Calculated properties

Experimentally, Er (P63/mmc) has a = 3.559, c = 5.585 Å (hcp, 297 K). According to optB88-vdW, hcp Er has a lattice constant a of 3.544 Å and a lattice constant c of 5.494 Å.
In the lab, KBO2 (R-3c) shows a = 12.76, c = 7.34 Å (X-ray diffraction). At the LDA level, KBO2 [R-3c] shows a lattice constant a of 12.522 Å and a lattice constant c of 6.956 Å.
Experimentally, PtSe2 (1T, P-3m1) has a band gap of 0.62 eV (film, bilayer, scanning tunneling spectroscopy). According to CAM-B3LYP, PtSe2 [P-3m1] (on the r2SCAN structure) has a computed band gap of 3.13 eV.
At the HSE06 level, perovskite KZnF3 [Pm-3m] shows a computed least direct gap of 7.86 eV.
Measurements on SnGa4Se7 (Pc) find a band gap of 2.55 eV (monoclinic, single crystal). At the G0W0@PBE level, SnGa4Se7 [Pc] (geometry optimized at the r²SCAN+rVV10 level) shows a computed least direct gap of 2.83 eV.
In experiments on Li3N (P6/mmm), the formation enthalpy is -165 kJ/mol (298 K). According to rVV10, alpha-Li3N has a formation energy of -0.49 eV per atom.
As measured, CuRb2Cl4 (Cmce) has a volume of 28.70 Å³/atom (diffraction). At the vdW-DF2 level, CuRb2Cl4 [Cmce] shows a volume of 30.4 Å³ per atom.
Measurements on NiSi (Pnma) find a bulk modulus of 165 GPa (powder, 300 K, synchrotron X-ray diffraction in a diamond anvil cell). According to vdW-DF2, MnP-type NiSi [Pnma] has a bulk modulus of 121 GPa.
As measured, K2SO4 (Pnma) has a highest zone-centre phonon of 1146 cm⁻¹ (powder, Raman). According to vdW-DF-cx, K2SO4 [Pnma] (remark: without LO-TO splitting) has a highest zone-center phonon of 1123 cm⁻¹.
According to QSGW, MgAl2O4 spinel [Fd-3m] (on the r2SCAN structure) has a computed least direct gap of 10.26 eV.
Experiment gives OsB2 (Pmmn) a Young's modulus of 410 GPa (polycrystal, nanoindentation). At the optB88-vdW level, orthorhombic OsB2 [Pmmn] shows an isotropic shear modulus of 163 GPa, an isotropic Young's modulus of 414 GPa, an isotropic Poisson's ratio of 0.272, an elastic constant C11 of 526 GPa, an elastic constant C12 of 168 GPa and an elastic constant C13 of 123 GPa.
As measured, Cu2PbO2 (C2/c) has a volume of 15.08 Å³/atom (diffraction). According to rev-vdW-DF2, Cu2PbO2 [C2/c] has a volume of 15.2 Å³ per atom.
When Re2C (P63/mmc) is measured, the bulk modulus is 375 GPa (single crystal, single-crystal XRD under compression). According to r²SCAN, Re2C [P63/mmc] has a bulk modulus of 426 GPa.
At the r2SCAN-L level, L12 Al3U shows a spin moment of U of 2.31 μB.
When BaClF (P4/nmm) is measured, the C33 is 65.6 GPa (sound velocities), the C44 is 20.4 GPa (sound velocities) and the C66 is 23.8 GPa (sound velocities). According to HSE06+D3, matlockite-type BaClF [P4/nmm] has an elastic constant C33 of 70.6 GPa, an elastic constant C44 of 21.4 GPa and an elastic constant C66 of 26.3 GPa.
In the lab, VDyO4 (I41/amd) shows a C11 of 242 GPa (tetragonal I4_1/amd, 298 K, Brillouin scattering) and a C12 of 50 GPa. According to MS2, VDyO4 [I41/amd] has an isotropic shear modulus of 51.1 GPa, an isotropic Young's modulus of 137 GPa, an isotropic Poisson's ratio of 0.340, an elastic constant C11 of 249 GPa, an elastic constant C12 of 54.9 GPa and an elastic constant C13 of 95.6 GPa.
At the PBE level, beta-MoAg2O4 shows a highest phonon at Γ with LO-TO splitting of 832 cm⁻¹.
According to vdW-DF-cx, CaGeO3 perovskite [Pnma] has an elastic constant C33 of 312 GPa, an elastic constant C44 of 119 GPa and an elastic constant C66 of 137 GPa.
When CsBr (Pm-3m) is measured, the longitudinal speed of sound is 2.464 km/s (CsCl structure, polycrystal, derived from elastic constants and density, VRH average), the transverse speed of sound is 1.413 km/s (CsCl type, single crystal, 286 K, Hill average of single-crystal constants, ultrasonic pulse) and the Debye temperature is 148.8 K (from elastic constants, elastic constants at 4.2 K). At the vdW-DF2 level, CsCl-type CsBr [Pm-3m] shows a longitudinal speed of sound of 2.55 km/s, a transverse speed of sound of 1.43 km/s and a Debye temperature of 135 K.
In experiments on RuO2 (P42/mnm), the highest zone-centre phonon is 716 cm⁻¹ (rutile, single crystal, B2g, highest of Raman-active modes only, Raman scattering). At the revPBE+D3 level, rutile RuO2 (remark: without LO-TO splitting) shows a highest zone-center phonon of 700 cm⁻¹.
Experimentally, LaRh2 (Fd-3m) has a volume of 18.49 Å³/atom (diffraction). According to PBE0, C15 LaRh2 [Fd-3m] has a volume of 18.4 Å³ per atom.
In the lab, AlAs (F-43m) shows a = 5.662 Å (cubic). At the rVV10 level, zinc-blende AlAs shows a lattice constant a of 5.754 Å.
Experimentally, YN (Fm-3m) has a volume of 14.65 Å³/atom (diffraction). At the PBE+D3 level, rock-salt YN [Fm-3m] shows a volume of 14.4 Å³ per atom.
Experiment gives TlSe (I4/mcm) a volume of 28.02 Å³/atom (diffraction). At the RPBE level, tetragonal TlSe [I4/mcm] shows a volume of 33.4 Å³ per atom.
Experimentally, Si (Fd-3m) has a zone-centre TO phonon of 520 cm⁻¹ (diamond, single crystal, Raman) and a zone-centre LO phonon of 64 meV, or 516 cm⁻¹ (298 K). At the revPBE+D3 level, c-Si (remark: D3 may have made this false) shows a TO phonon at Γ of 527 cm⁻¹ and a LO phonon at Γ of 527 cm⁻¹.
As measured, SrF2 (Fm-3m) has a C44 of 29.93 GPa (300 K, ultrasonic pulse-echo). At the HSE06+D3 level, cubic SrF2 [Fm-3m] shows an elastic constant C33 of 129 GPa, an elastic constant C44 of 32.8 GPa and an elastic constant C66 of 32.8 GPa.
At the HSE06+D3 level, Bi2CdS4 [C2/m] shows a formation energy of -0.52 eV per atom.
At the PBE level, Cr2HgS4 [Fd-3m] (remark: without LO-TO splitting) shows a highest zone-center phonon of 360 cm⁻¹.
According to HSEsol, orthorhombic PbCsBr3 [Pnma] has an electronic permittivity of 4.05.
In the lab, AlSb (F-43m) shows a longitudinal speed of sound of 4.91 km/s, a transverse speed of sound of 2.84 km/s and a Debye temperature of 292 K. According to PBE, zinc-blende AlSb has a longitudinal speed of sound of 4.64 km/s, a transverse speed of sound of 2.67 km/s and a Debye temperature of 281 K.
According to r2SCANh, ordered In0.5Al0.5P [I-42d] has a volume of 22.8 Å³ per atom.
At the PBE+D3 level, zinc-blende CdS shows an elastic constant C33 of 70.1 GPa, an elastic constant C44 of 24.3 GPa and an elastic constant C66 of 24.3 GPa.